SevenNet-0 (machine-learned potential) gives the (001) surface of MnS2 in Fd-3m (9.3 Å film) a surface energy γ of 0.31 J/m2. GGA-PBEsol predicts that a neutral N interstitial in Sc3InGaN5 in Cm (30-atom cell, from the pure elements) has an energy of formation of 2.54 eV. As measured, bulk ZnS (β, F-43m) has a band gap of 3.6 eV (0 K). PBE0@PBE predicts that the (110) face of cubic ZnS (7.6 Å thin film) has a computed direct band gap of 4.373 eV. As measured, InSe (layered, R3m) has an electron affinity of 4.45 eV (few layers). r²SCAN predicts that a 2D sheet of monoclinic InSe in C2/m, no. 12 (1-layer-thick film) has an electron affinity (EA) of 3.59 eV. r²SCAN gives a 2D sheet of MnP₂SnSe₄S₂ (remark: doubtful: it includes the strain energy of another functional's geometry) a mixing energy relative to isostructural MnP₂SnS₆ and MnP₂SnSe₆ sheets of 1.058 meV per atom. r²SCAN gives Sb substituting for S in β-NaS in P63/mmc (under +1% of biaxial strain in the (0001) plane, 1 in 16) a net magnetic moment of the simulation cell (spin only) of 1 Bohr magnetons and a maximum spin magnetic moment on a single atom of 0.264 Bohr magnetons. LDA predicts that a 2D sheet of rhombohedral BiSbTe₃ in R-3m, no. 166 (thickness of 2 layers) has an energy of cleavage of 0.42 J/m2. HSE06 predicts that the (010) surface of In4AlAs5 in Cm (6.5 Å film) has an electron affinity (EA) of 4.32 eV. r²SCAN gives K substituting for Rb in RbNaH2 in P4/mmm (1 in 8) a computed widest DOS gap near the Fermi level E_F of 2.568 eV and a computed occupied-unoccupied gap of 2.568 eV. GGA-PBEsol predicts that the (11-20) face of rhombohedral ordered AlP₀.₇₅Sb₀.₂₅ in R3m, no. 160 (8.0 Å thin film) has an electron affinity (EA) of 4.41 eV. HSE06 gives V_{P} (q = 0) (site 1 of 2) in monoclinic ordered InP₀.₆As₀.₄ in Cm, no. 8 (30-site supercell) (remark: doubtful) a net magnetic moment of the simulation cell (spin only) of 0.500 Bohr magnetons and a maximum spin magnetic moment on a single atom of 0.091 Bohr magnetons. r²SCAN predicts that a neutral H interstitial in SiC in P3m1 (40-atom cell, from the pure elements) has an energy of formation of 3.42 eV. As measured, NaNO2 (Imm2) has a = 3.502, b = 5.379, c = 5.521 Å (30 K, diffraction, on the paper's own axes). r²SCAN predicts that NaNO2 in Imm2 (remark: doubtful) has a length of lattice vector a of 3.457 Å. GGA-PBEsol predicts that the (010) face of orthorhombic Hf₂NbTi₂C₅ in Imm2, no. 44 (8.9 Å thin film) (remark: doubtful) has a D(E) averaged from about 0.2 eV below to about 0.2 eV above E_F of 0.274 states/eV per atom. GFN1-xTB (tight binding) gives trigonal Nb₂WMoS₈ in P3m1, no. 156 a D(E) averaged from about 0.4 eV below to about 0.4 eV above E_F of 0.479 states/eV per atom. r²SCAN gives the (100) surface of Sr2HfZrO6 in I4/m (8.7 Å film) (remark: doubtful: it includes the strain energy of another functional's geometry) a surface energy γ of 1.34 J/m2. HSE06@PBE gives the (110) face of chalcopyrite In₀.₅Ga₀.₅P (8.0 Å thin film) an ionization energy of 5.69 eV. GGA-PBE gives trigonal YSc₂N₃ in P-3m1, no. 164 a computed occupied-unoccupied gap of 0.000 eV. PBE+D3 predicts that the (100) face of monoclinic Cu₃Al₄ in C2/m, no. 12 (4.4 Å thin film) has a D(E) averaged from about 0.2 eV below to about 0.2 eV above E_F of 0.356 states/eV per atom. As measured, Pt (Fm-3m) has a mean surface energy of 2.28 J/m² (solid at melting point). MACE-MPA-0 (machine-learned potential) gives the (111) surface of Pt in Fm-3m (16.0 Å film) a surface energy γ of 1.67 J/m2. GGA-PBE gives the (100) face of orthorhombic ordered RuP₀.₅As₀.₅ in Pmn2₁, no. 31 (4.8 Å thin film) a D(E) averaged from about 0.2 eV below to about 0.2 eV above E_F of 1.010 states/eV per atom. r²SCAN gives the (100) surface of W2MoGe2Si4 in Fmm2 (6.9 Å film) a D(E) averaged from about 0.2 eV below to about 0.2 eV above E_F of 0.692 states/eV per atom. GGA-PBEsol gives tetragonal Bi₂O₂Te in I4/mmm, no. 139 an average volume per atom of 19.9 Å^3/atom. AM05 gives Cd substituting for Al (next to 4 P) in In2Al2P3As in Pmm2 (1 in 8) (remark: doubtful: it includes the strain energy of another functional's geometry) a substitution energy E_sub of 1.48 eV.